PbSrRu₂O₆ in Imm2 was studied in SevenNet-0 (machine-learned potential), where its enthalpy of formation equals -1.4 eV/atom.

anatase TiO2 in I41/amd (-2% uniaxial strain along [110]) was studied in Buckingham (force field) (remark: without LO-TO splitting), where its highest optical phonon frequency at Γ equals 847 cm-1. In the lab, unstrained TiO2 (anatase, I41/amd) shows a highest zone-centre phonon of 639 cm⁻¹ (powder, Raman).

CeBC in I4mm was studied in PBEsol, where its density equals 5.939 g/cm³, its mean nearest-neighbor separation equals 1.764 Å, its lattice parameter along the a axis equals 3.759 Å, its c equals 6.447 Å and its mean distance between the cerium site and the 10 closest atoms equals 2.704 Å.

Within SevenNet-0 (machine-learned potential), ScIn₂GaN₄ in Cm ((001) in-plane biaxial strain of -1.5%) is found to have a strain energy of 4.185 meV per atom and an average in-plane stress (tensile positive) of -3.126 GPa.

InGa₃Al₂As₆ in C2 (+3.6% [001]/[010] shear strain) was studied in LDA, where its calculated minimum vertical band gap equals 0.198 eV.

ZrTaC₂ in R3̄m (uniaxial [0001] strain of +2.4%) was studied in PW91, where its calculated band gap E_g equals 0.0 eV.

Within PBEsol, Co3Pt2Pd in P4/mmm (-0.8% uniaxial strain along [110]) is found to have a lattice parameter along the a axis of 2.644 Å, a c of 11.00 Å, a density of 14.54 g/cm³, a mean nearest-neighbor separation of 2.608 Å, a shortest Co nearest-neighbour distance of 2.606 Å and a longest Co bond length in the first coordination shell of 2.644 Å.

alabandite (MnS) was studied in PET-OMat-S (machine-learned potential) (remark: not the ground state), where its bulk modulus B equals 62 GPa. Experiment gives MnS (Fm-3m) a bulk modulus of 72 GPa (alabandite, powder, isothermal, static compression).

Within PET-MAD-S 1.6 (machine-learned potential), CdSe in P6₃/mmc is found to have a Hill-averaged shear modulus G_H of 16.06 GPa, an isotropic Young's modulus in the Voigt–Reuss–Hill (VRH) scheme of 43.72 GPa and an E − E(P3221) of -4.29 meV per atom. Experimentally, CdSe (P63mc) has a shear modulus of 15.3 GPa and a Young's modulus of 50 GPa.

Au₃InBi in P2/m was studied in SevenNet-l3i5 (machine-learned potential), where its enthalpy of formation equals -0.1 eV/atom.

BaSrZr₂O₆ in Amm2 (+2.25% [100]/[010] shear strain) was studied in PBEsol, where its strain energy equals 1.769 meV per atom and its τ equals 1.750 GPa.

Cd₂AsCl in P3m1 ((0001) in-plane biaxial strain of +1%) was studied in PBE, where its lattice parameter along the a axis equals 4.549 Å, its c equals 7.003 Å, its density equals 4.436 g/cm³, its mean nearest-neighbor separation equals 2.657 Å, its shortest Cd nearest-neighbour distance equals 2.570 Å and its longest Cd bond length in the first coordination shell equals 2.855 Å.